Computed values

C$_{2}$H$_{14}$Cl$_{2}$CuN$_{10}$O$_{14}$ [P-1]
functional: HSE06
calculated lowest direct bandgap: 4.36 eV

Cu2Se [P43212]
functional: r²SCAN
Cu–Se nearest-neighbor distance: 2.38 Å

Y$_{2}$GaSn$_{2}$ [C2/m]
functional: r²SCAN
calculated fundamental gap including spin–orbit effects: 0.00 eV

MnP-type RhGe
functional: r²SCAN
E$_{form}$: -0.56 eV per atom
measured: formation enthalpy -0.59 eV per atom (by direct synthesis calorimetry)

ordered Ba$_{0.375}$Sr$_{0.625}$ [Cmmm]
functional: r²SCAN
Ba–Sr nearest-neighbor distance: 4.24 Å
distance between nearest strontium atoms: 4.26 Å

RbAsIF$_{3}$ [P-1]
functional: r²SCAN
volume per atom: 24.7 Å³/atom

La2AsTe [P4/mmm]
functional: r2SCAN+rVV10
occupied As 4p band center relative to the Fermi level: -2.42 eV
number of 5s electrons per tellurium atom in filled states: 1.5
occupied Te 5s band center relative to the Fermi level: -12.23 eV
number of 5p electrons per tellurium atom in filled states: 4.3
occupied Te 5p band center relative to the Fermi level: -4.03 eV

PbRu(PO$_{4}$)$_{2}$ [C2/m]
functional: r²SCAN
Θ$_{CW}$: -68 K

V2Co3Ga [Cmmm]
functional: r²SCAN
shear modulus G: 109 GPa
Young's modulus E: 275 GPa
Poisson coefficient: 0.27
D$_{calc}$: 8.04 g/cm3
bulk modulus: 195 GPa
universal anisotropy: 0.40

ScHfPt$_{4}$In$_{2}$ [P-6m2]
functional: r²SCAN
E$_{form}$: -0.96 eV per atom

Cs$_{3}$NaZn$_{2}$H$_{8}$ [P-3m1]
functional: r2SCAN shifted to the HSE06 gap
absorption threshold for vertical transitions at α = 1 μm⁻¹: 5.04 eV
calculated absorption onset relative to the band gap: 0.24 eV
absorption threshold for vertical transitions at α = 10 μm⁻¹: 5.41 eV
α at 589 nm (direct transitions only): 0.00 per μm
maximum theoretical PV efficiency for a 0.5-micrometer-thick absorber (direct absorption only): 0.0 %

Rb$_{2}$H$_{4}$TeO$_{6}$ [C2/c]
functional: r2SCAN+rVV10 shifted to the HSE06 gap
static refractive index n(0): 1.59
high-frequency dielectric constant: 2.53
real part of the complex refractive index at 589 nm: 1.61
birefringence in the long-wavelength limit: 0.024
optical birefringence at 589 nm: 0.023
Abbe number: 55